Simulation summary

DFT (PBEsol) run on RbSbF6 in R-3, -1.2% biaxial strain parallel to (10-10) finished: volume = 16.2 Å³ per atom
DFT (PBEsol) run on SnSi3C4 in P-43m, uniaxial strain ∥ [111]: +1.6% finished: volume = 11.9 Å³ per atom
DFT (PBEsol) run on Cd4Ni in I4/mmm finished: volume = 21.3 Å³ per atom
GFN1-xTB (tight binding) run on Ti3HfO8 in Pmmm finished: volume = 9.8 Å³ per atom
PBE+D3(BJ) run on W2Se3Te in Imm2, -1.5% biaxial strain parallel to (010) finished: volume = 20.5 Å³ per atom
PBE+D3(BJ) run on SnPtS2Se2 in Pm finished: volume = 21.4 Å³ per atom
DFT (PBE) run on PtCo2O4 in Imma (remark: not the ground state) finished: volume = 11.2 Å³ per atom
PET-OMat-S (machine-learned potential) run on AlInCu2S4 in I-4, -2% biaxial strain parallel to (001) finished: volume = 19.8 Å³ per atom
DFT (PBE) run on SnGePb6 in P-42m finished: volume = 40.3 Å³ per atom
DFT (PBE) run on SiO2 in P6222 finished: volume = 14.0 Å³ per atom [measured: volume 13.23 Å³/atom (diffraction)]
DFT (PBEsol) run on t-ZrO2 finished: volume = 11.1 Å³ per atom [measured: volume 11.16 Å³/atom (diffraction)]
SevenNet-0 (machine-learned potential) run on EuNb2O6 in P4/mmm, -2% uniaxial strain along [001] finished: volume = 14.1 Å³ per atom
DFT (PBE) run on IrWO6 in P4/mmm, +0.5% biaxial strain parallel to (100) finished: volume = 13.7 Å³ per atom
DFT (PBEsol) run on LaAlO3 in P3m1 finished: volume = 13.1 Å³ per atom [measured: LaAlO3 (Pm-3m): volume 11.11 Å³/atom (diffraction)]
SCAN run on cubic BiLi3 finished: volume = 18.6 Å³ per atom
optB88-vdW run on Si2CSn in Pmm2, P = 10 GPa finished: volume = 16.4 Å³ per atom
PET-MAD-S 1.6 (machine-learned potential) run on Ga4PAs3 in Amm2 finished: volume = 22.2 Å³ per atom
DFT (PBE) run on L12 Au3Ni finished: volume = 16.4 Å³ per atom
DFT (PBEsol) run on chalcopyrite AgGaSe2 in I-42d, +1.6% uniaxial strain along [100] finished: volume = 24.5 Å³ per atom [measured: unstrained AgGaSe2 (I-42d): volume 24.42 Å³/atom (diffraction)]
DFT (PBEsol) run on PdPtS2 in P-3m1 finished: volume = 16.1 Å³ per atom
SevenNet-0 (machine-learned potential) run on AuK2F4 in C2/m, starting from the P2/c structure finished: volume = 18.6 Å³ per atom
DFT (PBE) run on VHf2TaO8 in P2/m finished: volume = 12.1 Å³ per atom
DFT (PBEsol) run on ZnCdMgO3 in Cm finished: volume = 13.1 Å³ per atom
DFT (PBE) run on Hg3Mg4O7 in R-3m finished: volume = 11.8 Å³ per atom
DFT (PBE) run on CdMgSe2 in R3m, -0.5% biaxial strain parallel to (10-10) finished: volume = 28.2 Å³ per atom
DFT (PBEsol) run on TaNb2N3 in P2/m finished: volume = 10.5 Å³ per atom
PBE+U run on Sn2MnPb2O8 in P21/m finished: volume = 15.6 Å³ per atom
r2SCAN+rVV10 run on GaInSeTe in P-3m1, +2% biaxial strain parallel to (0001) finished: volume = 30.8 Å³ per atom
PET-OMat-S (machine-learned potential) run on A15 V3Ge in Pm-3n, uniaxial strain ∥ [001]: -0.75% finished: volume = 13.5 Å³ per atom [measured: unstrained V3Ge (Pm-3n): volume 13.55 Å³/atom (diffraction)]
DFT-LDA run on BiNaO3 in C2/m finished: volume = 14.7 Å³ per atom [measured: BiNaO3 (R-3): volume 14.30 Å³/atom (diffraction)]
GFN1-xTB (tight binding) run on alpha-Ga2O3, -3% biaxial strain parallel to (0001) finished: volume = 10.0 Å³ per atom [measured: unstrained Ga2O3 (C2/m): volume 10.44 Å³/atom (273 K, diffraction)]
DFT (PBEsol) run on NbVAs2Cl2 in P2/m, +1% biaxial strain parallel to (010) finished: volume = 19.3 Å³ per atom